formula; symmetry; case; method; remark; result; observed
rhombohedral HfInTe2; R-3m; cell parameters taken from HfInSe2; LDA; -; "density of states within about 0.2 eV of the Fermi energy 0.474 states/eV per atom; Fermi velocity averaged over the Fermi surface 6.729 10⁵ m/s"; -
orthorhombic Ta2TiVO8; Cmmm; -; HISS; -; average volume per atom 11.1 Å³ per atom; -
orthorhombic ordered PbS0.5Se0.5; Pmn21; -; revTPSS; -; calculated E_g (direct) 0.417 eV; PbS0.5Se0.5 (alloy, Fm-3m): band gap = 0.33 eV (300 K)
cubic Fe3Ge; Pm-3m; -2% [001] uniaxial strain; MACE-MPA-0 (machine-learned potential); -; average volume per atom 12.2 Å³ per atom; unstrained Fe3Ge (P63/mmc): volume = 12.21 Å³/atom (diffraction)
tetragonal Zr2CrAg; P4/mmm; -; PBEsol+DMFT; -; "largest screened d-shell local moment in the paramagnetic phase 0.537 μB; max. d-shell μ_inst 2.008 μB; m*/m_band 1.243"; -
scheelite SrWO4; I41/a; +1.5% uniaxial strain along [110]; PBEsol; -; calculated E_g (direct) 4.304 eV; -
orthorhombic MgZn5S6; C222; -; HSE06; -; CBM effective mass 0.21 m0; -
tetragonal Pt4AuNi5; P4/mmm; -; OFR2; -; magnetic moment per atom 0.47 μ_B/atom; -
tetragonal PtAl4Si; P4/mmm; -; r2SCAN; -; average volume per atom 17.4 Å³ per atom; -
antifluorite Mg2C; -; +1% [111] uniaxial strain; PBEsol; -; "total energy per atom referenced to zero strain 0.567 meV atom⁻¹; tension-positive uniaxial stress 1.368 GPa"; -
Ti3Co2Cu2Al; Pmm2; -; EAM (force field); -; softest optical mode frequency at q = 0 (negative if unstable) -39.87 cm^-1; -
cubic Sr; Im-3m; -; PBEsol+D3(BJ); -; bulk modulus 14 GPa; Sr (fcc, Fm-3m): bulk modulus = 12 GPa
cubic TaTe2; Pa-3; -; LDA; -; density of states within about 0.4 eV of the Fermi energy 1.148 states/eV per atom; -
orthorhombic Pb3SiSe; Imma; -; WC; -; calculated E_gap 0.00 eV; -
monoclinic BaPdSn2; C2/c; -; r2SCAN; -; minimum Pd–neighbor distance d_min 2.685 angstrom; -
rhombohedral MgCd2ZnTe4; R3m; biaxially strained by -2.25% in the (0001) plane, cell otherwise fixed; r2SCAN; -; "mean NN distance 2.718 angstrom; d_min(Cd–first shell) 2.772 angstrom; longest Cd–X distance (X = first-shell neighbor) 2.800 angstrom"; -
orthorhombic Co6Al5Si; Cmmm; -; PBEsol; -; softest optical mode frequency at q = 0 (negative if unstable) 166.7 cm^-1; -
Cs2GeCl5Br; I4mm; +1.5% uniaxial strain along [001]; HSE06; -; "unit cell dimension a 7.490 angstrom; unit cell dimension c 10.63 angstrom; ρ 3.316 g/cm³; mean NN distance 2.646 angstrom; d_min(Cl–first shell) 2.299 angstrom; longest Cl–X distance (X = first-shell neighbor) 2.305 angstrom"; -
Ba2C3; Pnnm; -; DD-PBE0; -; calculated E_gap 1.45 eV; -
monoclinic Cr3PtAu4; P2/m; +1.2% [100] uniaxial strain; PET-OMat-S (machine-learned potential); -; "total energy per atom referenced to zero strain 0.720 meV atom⁻¹; tension-positive uniaxial stress 1.421 GPa"; -
Sr3V2O8; R-3m; +1% biaxial strain in the (10-10) plane; HSE06; -; strain along the (10-10) plane normal -0.953 %; -
CrFe5Pt; R3m; -; r2SCAN; "doubtful; without LO-TO splitting"; maximum zone-center phonon frequency (no LO-TO splitting) 286 cm^-1; -
monoclinic C2H8CdI2N4O2; P21/c; -; SevenNet-l3i5+D3(BJ) (machine-learned potential); -; "modulus of rigidity (Hill average) 5.12 GPa; aggregate Young's modulus Y (VRH) 13.60 GPa; Hill-averaged Poisson ratio 0.328; speed of sound (longitudinal, polycrystalline) 2.504 km/s; polycrystalline transverse sound velocity 1.268 km/s; Debye temperature from elastic constants 178.4 K"; -
ZnCd7SeTe7; Pmm2; -; r2SCAN; -; CBM effective mass 0.09 m0; -